Calculated properties

Within SevenNet-l3i5 (machine-learned potential), TiSi₂O₆ in C222 (P2 chemical order, 33% hetero-pairs) is found to have an energy of formation of -2.84 eV per atom.
Within GFN1-xTB (tight binding), cubic VN (remark: doubtful: the cell's symmetry or starting geometry may have kept it from a lower structure) is found to have a volume of 8.3 Å³ per atom. Experiment gives it a volume of 8.77 Å³/atom (diffraction).
Within GFN1-xTB (tight binding), 4H-Ag is found to have a volume of 18.9 Å³ per atom. When it is measured, the volume is 18.04 Å³/atom (diffraction).
WReS₄ in P-6m2 was studied in vdW-DF-cx, where its density of states within about 0.2 eV of the Fermi level equals 0.626 states/eV per atom and its largest spin moment on one atom equals 0.000 μB.